Calculated properties

DFT (LDA) run on VSnS2Se2 (P-3m1), +1% biaxial strain in the (0001) plane finished: magnetic moment per atom = 0.17 μ_B/atom
r²SCAN+rVV10 run on rhombohedral Co₃NiPdPt (R3m, rhombohedral) finished: magnetic moment per atom = 1.19 μ_B/atom
hybrid DFT (HSE06) run on Ag2CdVTe4 (I-42m), -0.5% uniaxial strain along [001] finished: magnetic moment per atom = 0.13 μ_B/atom
DFT (LDA) run on hexagonal BiFeV (P6₃/mmc, hexagonal) (remark: doubtful) finished: magnetic moment per atom = 0.16 μ_B/atom
DFT (LDA) run on hexagonal NiRhY (P6̄m2, hexagonal), at the lattice parameters of YNiCu finished: magnetic moment per atom = 0.00 μ_B/atom
DFT-PBEsol run on FeCo2Ga (Fm-3m) finished: magnetic moment per atom = 1.25 μ_B/atom; vs measured: saturation moment per atom 1.29 μB (at 4.2 or 5 K)
DFT-PBEsol run on tetragonal FeRh₄ (I4/m, tetragonal) (remark: not the ground state) finished: magnetic moment per atom = 0.61 μ_B/atom
DFT (r2SCAN) run on CaVO2 (R-3m) (remark: not the ground state) finished: magnetic moment per atom = 0.75 μ_B/atom
PBEsol+SOC run on tetragonal AgBaNaSe₄V (I4̄, tetragonal) finished: magnetic moment per atom = 0.13 μ_B/atom
hybrid DFT (HSE06) run on orthorhombic InPrSe₂ (Amm2, orthorhombic) finished: magnetic moment per atom = 0.50 μ_B/atom
HISS run on ScTiS (P4/nmm) finished: magnetic moment per atom = 0.30 μ_B/atom
OFR2 run on tetragonal Fe₆GeZn (P4/mmm, tetragonal), biaxially strained by -0.8% in the (001) plane finished: magnetic moment per atom = 1.77 μ_B/atom
r²SCAN+SOC run on tetragonal cobalt disilicide (P4/mmm, tetragonal) finished: magnetic moment per atom = 0.16 μ_B/atom
DFT (r2SCAN) run on Cr3Si (Fm-3m), on the lattice of Co3Si (remark: doubtful) finished: magnetic moment per atom = 0.51 μ_B/atom
hybrid DFT (HSE06) run on L10 FePt (P4/mmm) finished: magnetic moment per atom = 1.88 μ_B/atom; vs measured: net moment 1.7 μB/atom
DFT-PBEsol run on A-gadolinium sesquioxide, +1.12% shear deformation between [11̄00] and [0001] finished: magnetic moment per atom = 2.80 μ_B/atom
DFT-PBEsol run on trigonal FeHf₂Pd₉ (P3̄m1, trigonal) (remark: not the ground state) finished: magnetic moment per atom = 0.37 μ_B/atom
rVV10 run on trigonal STe₃V₂ (P3̄m1, trigonal) finished: magnetic moment per atom = 0.26 μ_B/atom
DFT-PBEsol run on tetragonal Ba₂O₆RuSn (P4/mmm, tetragonal) (remark: doubtful) finished: magnetic moment per atom = 0.03 μ_B/atom
DFT (r2SCAN) run on tetragonal BrCl₅MnRb₂ (I4mm, tetragonal) finished: magnetic moment per atom = 0.33 μ_B/atom
mBEEF run on rutile vanadium(IV) oxide finished: magnetic moment per atom = 0.33 μ_B/atom
HSE12s run on trigonal CaCo₂O₆ (P3̄1m, trigonal) finished: magnetic moment per atom = 0.44 μ_B/atom
hybrid DFT (HSE06) run on rhombohedral gadolinium orthogallate (R3̄c, rhombohedral), at the lattice parameters of GdAlO₃ finished: magnetic moment per atom = 1.40 μ_B/atom
DFT (LDA) run on tetragonal erbium oxide fluoride (P4/nmm, tetragonal) finished: magnetic moment per atom = 1.00 μ_B/atom